Crystal & Space group & System & Method & Remark & Calculated bandgap energy [eV] & measured \\
\hline
TiZrO$_4$ & Cm & ε$_{biax}$ = +1.2% in the (010) plane & AM05 & - & 2.9 & unstrained TiZrO4 (alloy, Pbcn): band gap = 3.65 eV (diffuse reflectance at room temperature) \\
Al$_3$Cu$_2$ & Immm & - & MS2 & - & 0.0 & - \\
ilmenite-type NaNbO3 & R-3 & +2% uniaxial strain along [11-20] & optB86b-vdW & - & 3.9 & unstrained NaNbO3 (Pbcm): band gap = 3.48 eV \\
SrPdZnGe2 & I-4m2 & -1.5% uniaxial strain along [100] & DFT (PBEsol) & - & 0.0 & - \\
GeSiO$_4$ & Imm2 & at 7.5 GPa & HSE06@PBE & - & 6.2 & - \\
WO$_3$ & Pm$\bar{3}$m & - & hybrid DFT (HSE06) & - & 1.6 & WO3 (P21/c): band gap = 2.7 eV (n-type) \\
CdZnSeTe & Pmm2 & - & PBE0@PBE & - & 2.1 & - \\
SnSi$_4$C$_5$ & I$\bar{4}$m2 & under biaxial strain of +3% in the (100) plane, other dimensions fixed & r2SCAN+rVV10 & - & 1.2 & - \\
GaCuSeTe & P$\bar{6}$m2 & - & PBE+D3(BJ) & - & 0.0 & GaCuSeTe (I-42d): band gap = 1.4 eV (film, optical transmittance and reflectance) \\
NiTiSi$_4$ & P2/c & - & DFT (PBE) & - & 0.0 & - \\
zinc-blende PbTe & F$\bar{4}$3m & - & B3PW91 & - & 0.8 & PbTe (Fm-3m): band gap = 0.31 eV (direct) \\
Au$_6$Tl$_4$S$_5$ & P31m & - & DFT (PBE) & - & 0.8 & - \\
HfF$_2$I$_2$ & Cmmm & - & GLLB-SC & - & 3.0 & - \\
Nb$_3$TaCO$_3$ & R3m & - & DFT (PBEsol) & - & 0.0 & - \\
Cd2SnO4 & Fd-3m & - & DFT (PBEsol) & doubtful: the gap is so narrow that the bands may be crossed or inverted & 0.0 & - \\
Ge$_5$Si$_9$ & Cm & - & HSE06@PBE & - & 1.1 & - \\
Al$_5$GaN$_6$ & P31m & - & HSE06@PBE & - & 4.9 & - \\
CuCl & P42/ncm & - & PBE+D3(BJ) & - & 2.2 & CuCl (F-43m): band gap = 3.4 eV \\
LiICl$_2$ & R$\bar{3}$m & - & DFT (PBEsol) & - & 1.4 & - \\
NaGe$_5$ & P$\bar{4}$2$_1$m & uniaxially strained by +2% along [110] & DFT (r2SCAN) & - & 0.0 & - \\
CuLiS & F$\bar{4}$3m & at 8 GPa & hybrid DFT (HSE06) & - & 2.7 & CuLiS (phase not stated): optical gap = 2.5 eV (forbidden direct transition assumed, sputtered film, optical transmission and reflection) \\
BiSnBaNaO$_6$ & F$\bar{4}$3m & - & DFT (PBE) & - & 0.0 & - \\
Sn$_2$GeSi$_7$ & Imm2 & +3% shear deformation between [001] and [100] & DFT (r2SCAN) & doubtful: the gap is so narrow that the bands may be crossed or inverted & 0.1 & - \\
Mo$_2$SSe$_3$ & - & 2D sheet, uniaxial Δa/a$_0$ = +2%, with a the shortest lattice vector & DFT (PBEsol) & - & 1.4 & - \\
NbMoCN & R3m & - & optB88-vdW & - & 0.0 & - \\
AlGa$_3$N$_4$ & Pm & ε$_{biax}$ = -1.5% in the (001) plane & HSE06@PBE & - & 3.6 & AlGa3N4 (alloy, P63mc): band gap = 3.95 eV (film, 106 nm, 300 K, spectroscopic ellipsometry) \\
Ti$_3$HfO$_8$ & Cmmm & ε$_{biax}$ = -3% in the (100) plane & DFT (r2SCAN) & - & 2.4 & - \\
SnZrSe$_4$ & - & 2D sheet, ε$_{biax}$ = -0.8% in plane & DFT (r2SCAN) & - & 0.0 & - \\
PtPdBr8 & Imm2 & - & SCAN & - & 0.0 & - \\
Ti$_2$GeO$_3$ & P$\bar{6}$m2 & - & DFT (PBE) & - & 0.0 & - \\
rock-salt NaBr & Fm-3m & - & GW (G0W0 from PBE) & - & 6.8 & band gap = 7.1 eV \\
Mg2CdZnO4 & P4/mmm & - & DFT (PBEsol) & - & 0.2 & - \\